DFT results

Crystal, Space group, Theory, Remark, Magnetic moment [μB per atom], experiment
Bi6O6TeBr4, R-3m, HSE06, -, 0.00, -
Pt7I8Br6, Pnnm, r2SCAN, -, 0.00, -
rutile-type ZrO2, P42/mnm, r2SCAN+rVV10, -, 0.00, -
FeMg4O5, I4/m, r2SCAN+U, -, 0.00, -
CrMn4Cu2Al5Si6, R-3m, r2SCAN, the magnetic order is undecided, 0.00, -
InZrY, P63/mmc, r2SCAN, -, 0.60, -
Sr3Al2O6, P21/c, HSE06, -, 0.00, -
YIrO5, C2/c, r2SCAN, -, 0.00, -
Ir3Rh2AgSb4Te2Se6, P-3, r2SCAN+rVV10, -, 0.00, -
TiSCl, Pmmn, r2SCAN+rVV10, -, 0.00, -
Al2ZnAs2S, Cmc21, HSE06, -, 0.00, -
BeAg2GeTe4, I-42m, HSE06, -, 0.00, -
α′-Ag3In, Pm-3m, r2SCAN+rVV10, -, 0.00, -
MgAg2SiSe4, I-4, r2SCAN, -, 0.00, -
ZnNb3Ti, I4mm, r2SCAN, -, 0.00, -
ilmenite-type TiNiO3, -, r2SCAN+U, -, 0.00, "saturation moment per atom 0.446 μB (in a saturating field, 1.5 K, pulsed-field magnetisation)"